First-principles data

* anti-CdCl2-type yttrium hypocarbide: r2SCAN atomic volume 23.2 Å^3/atom; vs measured: volume 22.71 Å³/atom (diffraction)
* TiIrCoAl (F-43m), at 8 GPa: SevenNet-l3i5 (machine-learned potential) atomic volume 13.2 Å^3/atom
* In4PNSb2 (Amm2, #38): HSE06 atomic volume 26.9 Å^3/atom
* InGaO2 (P3m1, #156): HSE06+D3(BJ) atomic volume 14.4 Å^3/atom
* SnGe (P-3m1, #164): r2SCAN atomic volume 29.0 Å^3/atom
* BTe (P-3m1, #164): SevenNet-0+D3(BJ) (machine-learned potential) (remark: doubtful: it relaxed to a cell whose proportions differ from the given one's by over 8%) atomic volume 19.3 Å^3/atom
* BAl3Sb4 (R3m), at 1.5 GPa: PBEsol atomic volume 25.7 Å^3/atom
* Ba2AuN (R3m, #160): PBEsol atomic volume 27.0 Å^3/atom
* K3P (P63/mmc): LDA atomic volume 32.1 Å^3/atom
* LaCo5Al2 (I4/mmm, #139): PET-OMat-S (machine-learned potential) atomic volume 13.5 Å^3/atom
* Rb6Te2SeS (P3): PBEsol atomic volume 39.8 Å^3/atom
* TiNb2MoN4 (Pmm2): rev-vdW-DF2 atomic volume 10.3 Å^3/atom
* KNa4CuO2Se (P4/mmm, #123), -3% uniaxial deformation along [001]: r2SCAN atomic volume 20.3 Å^3/atom
* Zr3CuZn2 (P4mm, #99): r2SCAN atomic volume 18.1 Å^3/atom
* PtAu2 (P-3m1, #164): CHGNet 0.3.0 (machine-learned potential) atomic volume 17.4 Å^3/atom
* CsRb2At3 (P-3m1), +0.5% biaxial strain in the (0001) plane: rSCAN atomic volume 57.8 Å^3/atom
* SrMg2Bi2 (I4/mmm): SevenNet-l3i5+D3(BJ) (machine-learned potential) atomic volume 30.5 Å^3/atom
* Mo5W4 (P-3m1, #164): r2SCAN atomic volume 15.8 Å^3/atom
* ScCdAg2 (P4mm, #99): TM atomic volume 18.9 Å^3/atom
* Si4GeSn3 (Pmm2, #25), at 0.5 GPa: PET-OMAD-S (machine-learned potential) atomic volume 25.0 Å^3/atom
* AsAlNP (P2221): PET-OMAD-S (machine-learned potential) atomic volume 15.9 Å^3/atom
* GaAl2N3 (P3m1), at 4.5 GPa: WC atomic volume 10.8 Å^3/atom
* InGa3PSb3 (P3m1, #156), -2% uniaxial deformation along [1-100]: HSE06 atomic volume 27.9 Å^3/atom
* SrAg2Se2 (I4/mmm, #139): PET-OMat-S (machine-learned potential) atomic volume 24.1 Å^3/atom